Computed values

Cr1 Cs1 H1 O4 in P2_1/c by HSE06 hybrid DFT => calculated Eg^dir 4.42 eV, calculated band gap with SOC 4.38 eV
Ba1 Bi1 O6 Ta1 in P-31c by r2SCAN meta-GGA => calculated Eg^dir 2.08 eV, calculated band gap with SOC 2.08 eV
T′-phase Sm2CuO4 by HSE06 hybrid DFT (remark: 4f levels left out) => calculated Eg^dir 2.96 eV
Au1 Li1 Se1 in Fddd by r2SCAN meta-GGA => calculated Eg^dir 2.17 eV, calculated band gap with SOC 1.77 eV
Ca1 Np1 O6 Ti1 in P-31c by HSE06 hybrid DFT => calculated Eg^dir 3.75 eV
Br4 Rb2 Zn1 in Pnma by r2SCAN+rVV10 => calculated Eg^dir 4.30 eV
PbCeI6 in C2/c by r2SCAN+rVV10 => calculated Eg^dir 0.79 eV, calculated band gap with SOC 0.69 eV
Br8 Fe2 Nb1 in C2/m by HSE06 hybrid DFT => calculated Eg^dir 1.57 eV
C8H17NSSi in P-1 by HSE06 hybrid DFT => calculated Eg^dir 3.91 eV, calculated band gap with SOC 3.89 eV
Al4 Cu1 In1 S8 in R3m by HSE06 hybrid DFT => calculated Eg^dir 2.02 eV, calculated band gap with SOC 2.01 eV
Ba2 Ca1 In2 O6 in I4/mmm by r2SCAN meta-GGA => calculated Eg^dir 2.21 eV
C11H8N2 in Fdd2 by HSE06 hybrid DFT => calculated Eg^dir 3.91 eV, calculated band gap with SOC 3.86 eV
K2Sc2SnO6 in C2/m by HSE06 hybrid DFT => calculated Eg^dir 5.52 eV, calculated band gap with SOC 5.32 eV, calculated spin-orbit-corrected direct band-gap energy 5.50 eV
Cu1 K1 S3 Zr1 in Cmcm by HSE06 hybrid DFT => calculated Eg^dir 1.51 eV, calculated band gap with SOC 1.49 eV [expt.: band gap 1.4 eV (powder, diffuse reflectance), optical gap 1.4 eV (at an unstated temperature, by diffuse reflectance, on a powder)]
rock-salt BaSe in Fm-3m by HSE06 hybrid DFT => calculated Eg^dir 3.04 eV, calculated band gap with SOC 2.66 eV, calculated spin-orbit-corrected direct band-gap energy 2.86 eV [expt.: smallest direct gap 3.66 eV (NaCl structure, 2 K, at X), band gap 3.42 eV (NaCl type, single crystal, 2 K, indirect, X conduction band to Γ valence band)]
Sr2CeF8 in I-42m by r2SCAN meta-GGA => calculated Eg^dir 3.13 eV